{"formula": "TiO2-II", "sg": "Pbcn", "case": "+1.6% uniaxial strain along [001]", "xc": "PBE", "remark": "without LO-TO splitting", "top optical phonon [cm-1]": 780, "observed": "unstrained TiO2 (P42/mnm): highest zone-centre phonon = 828 cm⁻¹ (300 K, polarised Raman)"}
{"formula": "Hf2ZrTiS8", "sg": "P2/m", "case": "-3% biaxial strain in the (001) plane", "xc": "GLLB-SC", "remark": "doubtful", "mean electron mass [m_e]": 0.50}
{"formula": "Sn2GeC5", "sg": "P3m1, #156", "xc": "SevenNet-l3i5 (machine-learned potential)", "energy of formation [eV/atom]": 1.2}
{"formula": "TiNbNi4", "sg": "F-43m", "xc": "MACE-MPA-0 (machine-learned potential)", "bulk modulus [GPa]": 191}
{"formula": "Li2ZrMoO6", "sg": "R3", "case": "+4.5% shear strain between [11-20] and [0001]", "xc": "PBE", "calculated band gap [eV]": 2.6}
{"formula": "CoRuGeSi", "sg": "P4mm, #99", "case": "-2% biaxial strain in the (110) plane", "xc": "PBEsol", "strain normal to the (110) plane [%]": 1.311}
{"formula": "NiPd2In", "sg": "F-43m, #216", "case": "at 4 GPa", "xc": "PET-OMAD-S (machine-learned potential)", "volume [Å³/atom]": 14}
{"formula": "CdSnSi2O6", "sg": "C2/c", "xc": "TPSS", "mean electron mass [m_e]": 1.74}
{"formula": "defect chalcopyrite HgGa2Se4", "sg": "I-4", "xc": "r2SCAN", "hole mass (harmonic mean over directions) [m_e]": 0.294}
{"formula": "sodium chloride", "xc": "PBE", "lattice constant a [Å]": 5.696, "density [g/cm³]": 2.101, "mean distance to the nearest neighbour [Å]": 2.848, "observed": "a = 5.64 Å (298 K), density = 2.163 g/cm³ (rocksalt, single crystal)"}
{"formula": "GeSSe", "case": "sheet, -2.4% uniaxial strain in its plane, at right angles to a shortest lattice vector", "xc": "PBE", "mean distance to the nearest neighbour [Å]": 2.457, "height between the outermost atoms [Å]": 2.927, "shortest distance from Se to its first shell of neighbours [Å]": 2.534, "longest distance from Se to its first shell of neighbours [Å]": 2.558, "transverse strain in the plane [%]": 0.912}
{"formula": "K2ClI", "sg": "R-3m, #166", "xc": "HSE06@PBE", "calculated smallest direct gap [eV]": 4.961}
{"formula": "lithium metatitanate", "sg": "Immm, #71", "case": "+3.38% shear strain between [001] and [100]", "xc": "PBEsol", "mean distance to the nearest neighbour [Å]": 1.967, "shortest distance from O to its first shell of neighbours [Å]": 1.956, "longest distance from O to its first shell of neighbours [Å]": 2.252}
{"formula": "Pb2Si3Ge5", "sg": "I-4m2, #119", "xc": "PET-MAD-S 1.6 (machine-learned potential)", "energy of formation [eV/atom]": 0.2}
{"formula": "Fe4GeSi3", "sg": "R3, #146", "case": "+3% biaxial strain in the (0001) plane", "xc": "PBEsol", "strain normal to the (0001) plane [%]": -1.718}
{"formula": "Ti2N2FBr", "case": "2D form, +1.5% biaxial strain in its plane", "xc": "PBEsol", "calculated smallest direct gap [eV]": 0.499}
{"formula": "hexagonal perovskite rubidium nickel chloride", "xc": "revPBE", "largest spin moment on one atom [μB]": 1.500, "observed": "ordered moment = 1.3 μB (for Ni, extrapolated to 0 K, neutron diffraction)"}
{"formula": "KScO2", "sg": "R-3m, #166", "xc": "rev-vdW-DF2", "volume [Å³/atom]": 14}
{"formula": "Zn2HgSeTe2", "sg": "I-4m2, #119", "xc": "r2SCAN", "lowest optical phonon at the zone centre (negative if imaginary) [cm⁻¹]": 28.12}
{"formula": "aluminum niobate", "sg": "P-4m2, #115", "xc": "PBEsol", "energy of formation [eV/atom]": -2.8}
{"formula": "ZrTiWSi6", "sg": "P2, #3", "case": "-0.75% biaxial strain in the (001) plane", "xc": "r2SCAN", "longest distance from W to its first shell of neighbours [Å]": 2.780, "strain normal to the (001) plane [%]": 0.314}
{"formula": "BaCdF4", "sg": "R-3m", "xc": "PBEsol", "shear modulus (Hill average) [GPa]": 14.69, "Young's modulus (Hill average) [GPa]": 41.52, "elastic constant C11 [GPa]": 89.19, "elastic constant C12 [GPa]": 76.41, "elastic constant C13 [GPa]": 66.26}
{"formula": "Sb5Sn", "sg": "R32", "case": "on the lattice of Au5Sn", "xc": "LDA", "density of states within about 0.2 eV of the Fermi level [states/eV per atom]": 0.452}
{"formula": "rock-salt thallium bromide", "sg": "Fm-3m, #225", "case": "on the lattice of TlCl", "xc": "HSE06", "calculated band gap [eV]": 2.4, "observed": "unstrained TlBr (cubic, Pm-3m): band gap = 2.68 eV (298 K)"}